| Compound | Symmetry | Case | Theory | Remark | Result | lab value |
|---|---|---|---|---|---|---|
| Ga5InCr2Hf3 | Pmmn, No. 59 | - | DFT-PBE | - | volume 17.0 Å³/atom | - |
| Nb2SSeTe2 | P3m1, No. 156 | - | rev-vdW-DF2 | - | volume 23.4 Å³/atom | - |
| CdZnSiGeO6 | R3 | - | DFT-PBEsol | - | volume 10.8 Å³/atom | - |
| SnZn4SiO8 | I-4, No. 82 | -1% (110) biaxial strain | DFT-PBEsol | - | lowest optical phonon at the zone centre (negative if imaginary) 75.47 cm⁻¹ | - |
| HgCdSTe | R3m, No. 160 | - | DFT-PBEsol | - | lattice constant a 4.375 Å; lattice constant c 21.50 Å; density 6.606 g/cm³; mean distance to the nearest neighbour 2.602 Å; shortest distance from Te to its first shell of neighbours 2.765 Å; longest distance from Te to its first shell of neighbours 2.815 Å | - |
| Sn2GeSiO8 | Cmmm | +4.5% biaxial strain in the (001) plane | DFT-PBE | - | energy relative to the unstrained cell 37.88 meV/atom; mean in-plane stress, positive in tension 11.21 GPa | - |
| GeAlAsSe | P4/mmm | - | DFT-PBEsol | - | density of states within about 0.2 eV of the Fermi level 0.201 states/eV per atom; mean Fermi velocity 9.101 10⁵ m/s | - |
| IrRe3 | I4/mmm, No. 139 | -2% (001) biaxial strain | DFT-r2SCAN | - | strain normal to the (001) plane 1.685 % | - |
| Ti2LaKO6 | I-42m, No. 121 | - | DFT-PBE | - | formation energy -2.99 eV/atom | - |
| SnZrBa2O6 | P4/mmm, No. 123 | -2% strain applied along the [001] axis | HSE06@PBE | - | calculated smallest direct gap 4.530 eV | unstrained BaZr0.5Sn0.5O3 (alloy, Pm-3m): band gap 4.2 eV (UV-vis diffuse reflectance at room temperature) |
| 4H-Au | P6_3/mmc, No. 194 | +1.5% strain along the [0001] axis, no transverse cell relaxation | RPBE | doubtful: the k-mesh, or the interpolation on it, may be too coarse | density of states within about 0.2 eV of the Fermi level 0.297 states/eV per atom | - |
| Co | Fm-3m | -1.5% uniaxial strain along [110], other dimensions held | PW91 | - | density of states within about 0.2 eV of the Fermi level 1.114 states/eV per atom; mean Fermi velocity 3.818 10⁵ m/s; spin polarisation near the Fermi level -73.15 %; largest spin moment on one atom 1.663 μB | Co (cubic close-packed (fcc), nanocrystalline, Fm-3m): ordered moment 1.8 μB (film, 21.6 nm, for Co, 300 K, SQUID magnetometry) |
| GeSi11C2 | R3m, No. 160 | -2.4% (0001) biaxial strain | TPSS | - | density of states within about 0.4 eV of the Fermi level 0.143 states/eV per atom | - |
| SnSi3O8 | Immm, No. 71 | -3% (010) biaxial strain | DFT-HSE06 | - | calculated band gap 6.29 eV | - |
| Ga5BP6 | P3m1, No. 156 | - | PET-OMat-S (machine-learned potential) | - | shear modulus (Hill average) 51.97 GPa; Young's modulus (Hill average) 129.0 GPa; elastic constant C11 153.5 GPa; elastic constant C12 49.38 GPa; elastic constant C13 39.30 GPa; elastic constant C33 186.6 GPa | - |
| alpha-cristobalite SiO2 | P41212 | -1% uniaxial strain along [001] | SevenNet-0 (machine-learned potential) | without LO-TO splitting | highest zone-center phonon frequency 1163 cm-1 | unstrained SiO2 (P41212): highest zone-centre phonon 1196 cm⁻¹ (powder, infrared spectroscopy) |
| Sc4AlN5 | R-3m, No. 166 | -1% (0001) biaxial strain | DFT-r2SCAN | - | energy relative to the unstrained cell 3.649 meV/atom; mean in-plane stress, positive in tension -5.531 GPa | - |
| CuNi2Ir | Pmmm, No. 47 | - | DFT-PBE | - | density of states within about 0.4 eV of the Fermi level 1.355 states/eV per atom; spin polarisation near the Fermi level -6.06 %; largest spin moment on one atom 0.173 μB | - |
| TaCuO3 | R-3c, No. 167 | - | DFT-r2SCAN | - | calculated band gap 0.85 eV | band gap 2.23 eV (powder, diffuse reflectance) |
| TiIrBr6 | C2/c | - | PBE+rVV10L | - | largest spin moment on one atom 0.838 μB | - |
| MnFeCo6 | Fm-3m | - | DFT-PBE | - | shear modulus (Hill average) 79.45 GPa; Young's modulus (Hill average) 200.9 GPa; elastic constant C11 196.4 GPa; elastic constant C12 115.2 GPa; elastic constant C44 124.2 GPa; largest spin moment on one atom 2.615 μB | - |
| Sn3SiO8 | P2, No. 3 | - | DFT-PBEsol | - | mean electron effective mass 0.21 m_e | - |
| Fe2HfBaSi2 | P4mm, No. 99 | -0.8% (100) biaxial strain | DFT-PBE | - | lattice constant c 7.792 Å; density 6.599 g/cm³; mean distance to the nearest neighbour 2.526 Å; shortest distance from Fe to its first shell of neighbours 2.302 Å; longest distance from Fe to its first shell of neighbours 2.795 Å; strain normal to the (100) plane 0.356 % | - |
| Mn2Ag2TeO6 | C2/m, No. 12 | - | DFT-r2SCAN | - | largest spin moment on one atom 4.520 μB | - |